Computed values

YScCu2Ga2 (P-3m1), at 3 GPa by r²SCAN → cell volume per atom 17 Å^3/atom
Ga2 N5 P1 Si2 Sr2 (P1, no. 1) by r²SCAN → cell volume per atom 14 Å^3/atom
Ni2 Si2 Ta1 (I4/mmm, no. 139) by BLYP → cell volume per atom 14 Å^3/atom
Hf3 Pb4 Y4 Zr1 (C2/m, no. 12) by HSE → cell volume per atom 27 Å^3/atom
Ca1 Sb4 Sr1 (P-1, no. 2) by HSE → cell volume per atom 31 Å^3/atom
NbGe2 (Fddd) by rev-vdW-DF2 → cell volume per atom 17 Å^3/atom
Al4 Ti1 (I4/m, no. 87) by r²SCAN → cell volume per atom 16 Å^3/atom
Ga1 K1 Si1 (P6_3/mmc, no. 194) by HSE → cell volume per atom 27 Å^3/atom
Cd1 Mg3 O4 (P4/mmm, no. 123) by GGA-PBEsol → cell volume per atom 11 Å^3/atom
As2 Ba1 Ca1 (P-6m2, no. 187), +1% uniaxial strain along [1-100] by LDA → cell volume per atom 29 Å^3/atom
B2 RuAl by GGA-PBEsol → cell volume per atom 13 Å^3/atom; vs measured: volume 13.39 Å³/atom (diffraction)
Cu4 Rb1 S3 (P4/mmm, no. 123) by PET-OMAD-S (machine-learned potential) → cell volume per atom 17 Å^3/atom
Cd1 O16 W4 Zn3 (P2, no. 3), +1% biaxial strain in the (100) plane by PET-MAD-S 1.6 (machine-learned potential) → cell volume per atom 11 Å^3/atom
Ir3 Mg2 Zn3 (Amm2, no. 38) by GGA-PBEsol → cell volume per atom 15 Å^3/atom
ThCr2Si2-type SrCo2Si2 (I4/mmm) by MACE-MPA-0 (machine-learned potential) → cell volume per atom 17 Å^3/atom
Ga1 O1 (Immm, no. 71), at 4 GPa by PET-OMAD-S (machine-learned potential) → cell volume per atom 13 Å^3/atom